First-principles data

crystal  symmetry  case  theory  mean atomic volume [A^3/atom]  experiment
trigonal Mg₂ZrN₂  P3̄m1  -  HSE06  13.6  -
tetragonal KLiAgVTe₄  I4̄  -  r2SCAN  33.0  -
C49 HfSi2  Cmcm  at 16 GPa  PBEsol  14.4  HfSi2 (Cmcm) at ambient pressure: volume = 16.23 Å³/atom (diffraction)
monoclinic BeCu₂BrCl₃  Cm  biaxial ε∥ = -2.4%, (010) plane  PET-OMat-S (machine-learned potential)  21.1  -
InGaAlVAs4  Pm  +1.6% uniaxial strain along [100]  SevenNet-0 (machine-learned potential)  25.1  -
tetragonal MgSnN₂  I4̄2d  -  r2SCAN  13.9  -
CuF3  R-3c  -  PBEsol  12.0  -
monoclinic V₂Au  C2/m  -2.4% uniaxial strain parallel to [001]  PBEsol  14.2  -
SrRh2Zn  R-3m  -  optPBE-vdW  22.8  -
Hf2CoN  Cmcm  -1.6% uniaxial strain along [010]  HSE06  13.7  -
Hf2WAl3  R-3m  -1.5% uniaxial strain along [0001]  AM05  17.0  -
Sr2CaAg3  P4/mmm  -  SevenNet-0 (machine-learned potential)  29.0  -
rhombohedral ZrHgSe₂  R3̄m  -  PBEsol  25.3  -
orthorhombic CaNiPt₂Al₂  Cmmm  -  r²SCAN+rVV10  16.4  -
tetragonal ordered ZnSe₀.₁₂₅Te₀.₈₇₅  P4̄m2  -  r²SCAN+D3(BJ)-ATM  27.4  -
ScZrCoZn  P4mm  -  PET-OMat-S (machine-learned potential)  17.3  -
BaInGa2Ge  Imm2  -  HSE06  24.9  -
tetragonal Rh₄NiPtAl₆  I4/mmm  -  PBEsol  13.1  -
monoclinic Rb₂SnCd₂Te₄  C2/m  -  r²SCAN+SOC  36.9  -
hexagonal ZrP  -  -  SCAN  18.6  ZrP (Fm-3m): volume = 18.30 Å³/atom (diffraction)
trigonal SrCa₂Se₃  P3̄m1  -  PBEsol  26.8  -
orthorhombic Ca₄TeSeF₄  Cmmm  biaxial ε∥ = +2%, (001) plane  PBEsol  18.6  -
rock-salt SrO  -  -  r2SCAN  17.2  volume = 14.99 Å³/atom (diffraction)
MgZnSn2As4  I-4  -  PET-OMat-S (machine-learned potential)  27.5  -
WRh7  Fm-3m  -  r2SCAN  13.9  -
Mg3Pt2ZnGa3  P-62m  -  r²SCAN+SOC  16.2  -
AlN  F-43m  -  HSE06  10.4  AlN (P63mc): volume = 10.43 Å³/atom (diffraction)
orthorhombic Ba₂Au₃Ga  Pmm2  -  r2SCAN  28.2  -
sphalerite ZnTe  -  +1.6% uniaxial strain parallel to [111]  LDA  27.9  unstrained ZnTe (F-43m): volume = 28.08 Å³/atom (diffraction)
trigonal PbGe₈Si₃  P3m1  at 1 gigapascals  MS2  23.0  -
MoSi2-type FeAl₂  I4/mmm  -  PET-OMAD-S (machine-learned potential)  12.4  -
tetragonal MgLa₂TlN  P4/mmm  -  r2SCAN  23.9  -